{"compound": "Ga1 Ge1 S1", "space_group": "R-3m, rhombohedral", "method": "r2SCAN+rVV10", "mean atomic volume [A^3/atom]": 22.1}
{"compound": "Co1 Np2 Rb1 S4", "space_group": "Cmcm, orthorhombic", "method": "r²SCAN", "mean atomic volume [A^3/atom]": 24.5}
{"compound": "Ca1 Mo1 O3", "space_group": "P-1, triclinic", "experiment": "Ca1 Mo1 O3 (Pnma): volume = 11.84 Å³/atom (diffraction)", "method": "r2SCAN+U", "mean atomic volume [A^3/atom]": 12.0}
{"compound": "Ge4 In6 Tb11", "space_group": "I4/mmm, tetragonal", "method": "r²SCAN", "mean atomic volume [A^3/atom]": 25.8}
{"compound": "Au2 Ba1 La1", "space_group": "Pmn21, orthorhombic", "method": "r²SCAN", "mean atomic volume [A^3/atom]": 30.3}
{"compound": "Ca1 Rh1 Zn4", "space_group": "Pmma, orthorhombic", "method": "r²SCAN", "mean atomic volume [A^3/atom]": 17.7}
{"compound": "ZnBe2F6", "space_group": "C2/c", "method": "r²SCAN", "mean atomic volume [A^3/atom]": 11.1}
{"compound": "C1 Cu2 La6", "space_group": "P21/c, monoclinic", "method": "r²SCAN", "mean atomic volume [A^3/atom]": 28.8}
{"compound": "Bi1 Ir4 S8", "space_group": "C2/m, monoclinic", "method": "r²SCAN", "mean atomic volume [A^3/atom]": 18.2}
{"compound": "Co2 Cu1 Y2", "space_group": "Immm, orthorhombic", "method": "r²SCAN", "mean atomic volume [A^3/atom]": 18.0}
{"compound": "Ni6IrPt", "space_group": "P4/mmm", "method": "r²SCAN", "mean atomic volume [A^3/atom]": 11.8}
{"compound": "Ge1 Ir1 Si2 Sr1", "space_group": "I4mm, tetragonal", "method": "r²SCAN", "mean atomic volume [A^3/atom]": 18.8}